Computed values

rhombohedral Ga$_{4}$C in R$\bar{3}$m, no. 166, (0001) plane strained biaxially by +1%
functional: LAK
density of states within about 0.4 eV of the Fermi level: 0.194 states/eV per atom

LiCuIn2Te4 in I-4, +2% biaxial strain in the (001) plane
functional: PBEsol
lattice constant a: 6.379 Å
lattice constant c: 12.31 Å
density: 5.375 g/cm³
mean distance to the nearest neighbour: 2.653 Å
shortest distance from Te to its first shell of neighbours: 2.572 Å
longest distance from Te to its first shell of neighbours: 2.828 Å

tetragonal scandium orthoniobate in P$\bar{4}$m2, no. 115
functional: LDA
remark: doubtful: it includes the strain energy of another functional's geometry
energy of formation: -3.40 eV per atom

Hf8C3N3 in C2/m, -1% biaxial strain in the (001) plane
functional: PBEsol
volume: 13.2 Å³ per atom

monoclinic Mg$_{2}$CdZnO$_{4}$ in Pm, no. 6
functional: MACE-MPA-0 (machine-learned potential)
volume: 13.3 Å³ per atom

half-Heusler HfPdSn
functional: optB88-vdW
bulk modulus: 120 GPa

trigonal ordered Hg$_{0.5}$Zn$_{0.5}$Se in P3m1, no. 156, -1.2% uniaxial strain parallel to [1$\bar{1}$00]
functional: PW91
energy relative to the unstrained cell: 0.391 meV/atom
uniaxial stress, positive in tension: -0.402 GPa

orthorhombic TiP$_{2}$S$_{6}$ in Fdd2, no. 43
functional: PBEsol
volume: 25.7 Å³ per atom
lab value: volume 24.13 Å³/atom (diffraction)

orthorhombic In$_{3}$AlNSb$_{3}$ in Pmm2, no. 25, (001) plane strained biaxially by -1%
functional: SCAN
density of states within about 0.2 eV of the Fermi level: 0.206 states/eV per atom

orthorhombic Zr$_{3}$NbO$_{8}$ in Pmm2, no. 25
functional: MACE-MPA-0 (machine-learned potential)
lowest optical phonon at the zone centre (negative if imaginary): 52.80 cm⁻¹

rhombohedral Ga$_{2}$Al$_{2}$N$_{3}$As in R3m, no. 160
functional: PBE
elastic constant C33: 249.4 GPa
elastic constant C44: 17.41 GPa

monoclinic In$_{5}$GaN$_{6}$ in Cm, no. 8, -1.6% uniaxial strain parallel to [001]
functional: LDA
volume: 14.2 Å³ per atom

CdI2-type MgBr2 in P-3m1
functional: WC
calculated smallest direct gap: 4.257 eV
lab value: band gap 8.2 eV

monoclinic Zr$_{3}$NiSi$_{4}$ in Pm, no. 6
functional: PET-OMat-S (machine-learned potential)
remark: without LO-TO splitting
top optical phonon: 405 cm⁻¹

trigonal InAl$_{2}$Sb$_{3}$ in P3m1, no. 156
functional: PBEsol
calculated smallest direct gap: 0.658 eV

monoclinic ordered WS$_{1.75}$Se$_{0.25}$ in Pm, no. 6
functional: PBE+D3(BJ)
remark: doubtful
mean electron mass: 0.61 electron masses

delafossite copper indium oxide, (10$\bar{1}$0) plane strained biaxially by +0.8%
functional: PBE
lattice constant a: 3.347 Å
lattice constant c: 17.66 Å
density: 6.068 g/cm³
mean distance to the nearest neighbour: 1.949 Å
shortest distance from In to its first shell of neighbours: 2.211 Å
longest distance from In to its first shell of neighbours: 2.226 Å
lab value: unstrained CuInO2 (delafossite, R-3m): a = 3.292, c = 17.388 Å

HfPtSeSTe2, sheet
functional: MACE-MPA-0 (machine-learned potential)
mean in-plane Young's modulus of the sheet: 25.57 N/m

trigonal TiSSe in P3m1, no. 156, constrained to the ZrSSe lattice
functional: rev-vdW-DF2
calculated smallest direct gap: 0.308 eV

Pb2AlNbO6 in P4/mmm
functional: PBE
hole mass (harmonic mean over directions): 0.478 m_e

monoclinic TiAl$_{5}$ in C2/m, no. 12, constrained to the NiAl$_{5}$ lattice
functional: PBE
mean distance to the nearest neighbour: 2.728 Å
mean distance from the Ti site to its 12 nearest neighbours: 2.762 Å

hexagonal HfMoN$_{2}$ in P$\bar{6}$m2, no. 187, pressure: 9 GPa
functional: PBE
volume: 10.7 Å³ per atom

NaBiS2 in I41/amd, +2% biaxial strain in the (001) plane, other dimensions held
functional: LAK
calculated band gap: 1.36 eV
lab value: NaBiS2 (alloy, Fm-3m): band gap 1.4 eV (nanostructure, optical absorption)

orthorhombic ordered MoS$_{1.5}$Te$_{0.5}$ in Imm2, no. 44, +1.6% [100] uniaxial strain, lateral dimensions fixed
functional: LDA
hole mass (harmonic mean over directions): 1.824 m_e

orthorhombic boron nitride in Fmm2, no. 42, +1.5% biaxial (010) strain at constant perpendicular cell length
functional: rev-vdW-DF2
mean distance to the nearest neighbour: 1.471 Å
shortest distance from N to its first shell of neighbours: 1.471 Å
longest distance from N to its first shell of neighbours: 1.471 Å

Pd2AgSn2 in P3m1
functional: r2SCAN
volume: 19.4 Å³ per atom

tetragonal Sc$_{5}$FeSb$_{9}$ in P4/n, no. 85
functional: PBE
net moment: 0.00 μB per atom

trigonal Sn$_{5}$Pb$_{7}$Si$_{4}$ in P3m1, no. 156
functional: SCAN
density of states within about 0.4 eV of the Fermi level: 0.260 states/eV per atom

trigonal MgGeNSb in P3m1, no. 156
functional: PBEsol
density of states within about 0.2 eV of the Fermi level: 0.098 states/eV per atom
shear modulus (Hill average): 20.73 GPa
Young's modulus (Hill average): 55.27 GPa
elastic constant C11: 109.8 GPa
elastic constant C12: 36.72 GPa
elastic constant C13: 26.88 GPa

monoclinic CoIrNi$_{2}$CuAl$_{5}$ in Pm, no. 6
functional: revTPSS
net moment: 0.04 μB per atom

trigonal TaWSe$_{2}$Te$_{2}$ in P3m1, no. 156
functional: PBE+D3(BJ)
volume: 22.8 Å³ per atom

gallium(II) telluride, two-dimensional (2D) nanosheet
functional: LDA
calculated band gap: 1.54 eV